{"formula": "tetragonal AuSn3", "sg": "I4/mmm, no. 139", "xc": "PW91", "average DOS within approximately ±0.2 eV of the Fermi level [states/eV per atom]": 0.458}
{"formula": "tetragonal YScGa4Al2N8", "sg": "I-4m2, no. 119", "xc": "PET-OMAD-S (machine-learned potential)", "min. optical phonon freq. at Γ (imag. as negative) [cm⁻¹]": 106.7}
{"formula": "B2 ruthenium aluminide", "case": "biaxially strained by +2% in the (001) plane", "xc": "MACE-MPA-0 (machine-learned potential)", "cell volume per atom [Å³ per atom]": 14, "experimental value": "unstrained RuAl (Pm-3m): volume = 13.39 Å³/atom (diffraction)"}
{"formula": "trigonal indium(III) sulfide", "sg": "P-3m1, no. 164", "case": "biaxially strained by -1% in the (0001) plane", "xc": "PBE+D3(BJ)", "min. optical phonon freq. at Γ (imag. as negative) [cm⁻¹]": -83.18}
{"formula": "tetragonal gamma-lithium aluminum oxide", "case": "+1% biaxial strain in (001), no Poisson relaxation", "xc": "GGA-PBEsol", "hole effective mass (harmonic mean over directions) [m0]": 2.529, "strain energy [meV atom⁻¹]": 1.032, "average of the two in-plane principal stresses (tension taken as positive) [GPa]": 2.030}
{"formula": "GeBi2Te4", "case": "sheet, +0.8% biaxial strain in its plane", "xc": "MACE-MPA-0 (machine-learned potential)", "remark": "without LO-TO splitting", "ω_max(Γ) [cm⁻¹]": 186}
{"formula": "trigonal MgZnO2", "sg": "P3m1, no. 156", "case": "P3m1-ordered, unlike-pair fraction 50%", "xc": "HSE", "remark": "doubtful: it includes the strain energy of another functional's geometry", "ΔE relative to the P3m1 ordered structure (17% unlike pairs) [meV atom⁻¹]": -4.623}
{"formula": "WMoN2", "sg": "P-3m1", "case": "-2% biaxial strain in the (0001) plane", "xc": "GGA-PBEsol", "average DOS within approximately ±0.2 eV of the Fermi level [states/eV per atom]": 0.434, "average electron speed at the Fermi level [10⁵ m/s]": 7.526, "strain energy [meV atom⁻¹]": 18.93, "average of the two in-plane principal stresses (tension taken as positive) [GPa]": -15.94}